Simulation summary

- RbCdSb (P4/nmm): LDA V/N 31.7 Å3/atom
- Cu2CdSnO4 (P-3m1), ε_[1-100] = -1%, uniaxial: SevenNet-l3i5 (machine-learned potential) V/N 15.1 Å3/atom
- ordered In0.5Al0.5P (P3m1), -0.5% (0001) biaxial strain: GLLB-SC calculated min. direct gap 2.454 eV; vs experimental value: In0.5Al0.5P (alloy, F-43m): smallest direct gap = 2.69 eV (film, 5 K)
- cubic PbTiO3 (Pm-3m), started as Pm-3m: GGA-PBE V/N 12.5 Å3/atom; vs experimental value: PbTiO3 (P4mm): volume = 12.68 Å³/atom (298 K, diffraction)
- MoReS4 (P-6m2): PBE+D3(BJ) V/N 17.0 Å3/atom
- hcp Cd, -4.5% (0001) biaxial strain: AM05 direction-averaged in-plane stress σip (positive for tension) -11.42 GPa
- HfN (Fm-3m), on the lattice of NbN: GGA-PBEsol density of electronic states g(E) within roughly 0.2 eV on either side of the Fermi level 0.274 states/eV per atom, mean carrier speed at the Fermi energy 11.74 10⁵ m/s
- TaMo (Pm-3m): r²SCAN V/N 16.7 Å3/atom
- MnTe (R-3m): GGA-PBE density of electronic states g(E) within roughly 0.4 eV on either side of the Fermi level 0.244 states/eV per atom, maximum site-projected spin moment 3.942 μ_B; vs experimental value: MnTe (NiAs type, P63/mmc): ordered moment = 5 μB (for Mn)
- SrAl2Si2 (P-3m1), uniaxial [0001] strain of +2%, laterally clamped: GGA-PBEsol (remark: without LO-TO splitting) maximum zone-center phonon frequency (no LO-TO splitting) 365 cm-1
- B27-TiB, +2.25% [100]/[001] shear strain: MACE-MPA-0 (machine-learned potential) strain energy 2.217 meV/atom, shear stress 3.010 GPa
- Nb2WMoO8 (C2/m): PET-OMat-S (machine-learned potential) (remark: doubtful: it relaxed to a cell whose proportions differ from the given one's by over 8%; without LO-TO splitting) maximum zone-center phonon frequency (no LO-TO splitting) 701 cm-1